- CoNiSi2 [P4mm]: HSE06 calculated band gap 0.00 eV
- LiMgP [F-43m], in the LiMgAs lattice: PBEsol calculated band gap 1.49 eV [lab value: unstrained LiMgP (cubic MgAgAs type (C1b, half-Heusler), F-43m): band gap = 2.3 eV (powder, 300 K, UV-Vis diffuse reflectance)]
- Ge4SSeTe2 [R3m], P = 4.5 GPa: HSE06 calculated band gap 0.43 eV
- zinc selenide [P6422]: HSE06 calculated band gap 1.64 eV [lab value: ZnSe (sphalerite, F-43m): band gap = 2.58 eV (at Γ)]
- Bi3SbSe2Te4 [R3m], -0.75% uniaxial deformation along [1-100]: rVV10 calculated band gap 0.27 eV
- SiGe7 [P-4m2], -2% uniaxial strain along [110]: HSE06 calculated band gap 0.71 eV
- InGa2BP4 [R3m], biaxial ε_∥ = +0.5%, (0001) plane: HISS calculated band gap 1.24 eV
- BaCuAl2 [R-3m], in the BaPtAl2 lattice: LDA calculated band gap 0.00 eV
- BeHgS2 [I-42d]: r2SCAN calculated band gap 1.89 eV
- AlBr2I [Cmcm]: HSE06 calculated band gap 1.66 eV
- Cd4Hg2S4TeSe [P1], under biaxial strain of +4.5% in the (001) plane, other dimensions fixed: HSE06 calculated band gap 0.94 eV
- PdCuZnAl [P4mm]: MS-PBEl calculated band gap 0.00 eV
- SiSe2F5 [C2/m], +0.75% shear strain between [100] and [010]: HSE06+D3(BJ) calculated band gap 0.00 eV
- FeCu4In [F-43m]: r2SCAN (remark: not the ground state) calculated band gap 0.00 eV
- Zr2TiO [C2/c]: PBEsol calculated band gap 0.00 eV
- Ni2Ag2SnSb [P4mm]: HISS+SOC calculated band gap 0.00 eV
- CsSbO2 [C2/c]: HSE06 calculated band gap 3.40 eV
- LuGeNO2 [Imma], on the lattice of LaGeNO2: HSE06 calculated band gap 2.01 eV
- Ni3O8 [R-3]: HSE06 (remark: not the ground state) calculated band gap 0.00 eV
- CdZn3S3Se [R3m], under +1.5% shear between [0001] and [11-20]: r2SCAN calculated band gap 1.76 eV
- wurtzite GaN [P63mc], -2% biaxial strain in the (10-10) plane: HSE06 calculated band gap 3.35 eV [lab value: unstrained GaN (wurtzite, P63mc): band gap = 3.4 eV (at Γ)]
- ScAg5 [P4/mmm]: HSE06 calculated band gap 0.00 eV
- Re4S5Se3 [P3m1]: rVV10 calculated band gap 0.00 eV
- Mo2SSeTe2 [R3m], biaxial ε_∥ = +2.4%, (0001) plane: HSE06 calculated band gap 0.46 eV
- MgZn2Se3 [P-4m2]: r²SCAN+D3(BJ) calculated band gap 2.27 eV
- zinc oxide: HSE06 calculated band gap 2.51 eV [lab value: band gap = 3.37 eV (wurtzite, bulk)]
- Sr2IrRuFe2Ge4 [C222]: HSEsol calculated band gap 0.00 eV
- CaLa2Mg [P4mm], in the CaLa2Zn lattice: HSE06 calculated band gap 0.00 eV
- Sr2ZnGa3 [Cm]: vdW-DF-cx calculated band gap 0.00 eV
- GaAlB2Sb4 [Pmm2], biaxial ε_∥ = +1%, (001) plane: PBE0+SOC calculated band gap 0.97 eV
- tantalum diselenide [R-3m], under +2.25% shear between [1-100] and [11-20]: HSEsol+SOC calculated band gap 0.00 eV [lab value: unstrained TaSe2 (phase not stated): band gap = 0 eV (a metal, no gap)]
- hafnium triselenide [P21/m], biaxial ε_∥ = -1%, (001) plane: r²SCAN+D3(BJ) calculated band gap 0.36 eV [lab value: unstrained HfSe3 (P21/m): band gap = 1.02 eV]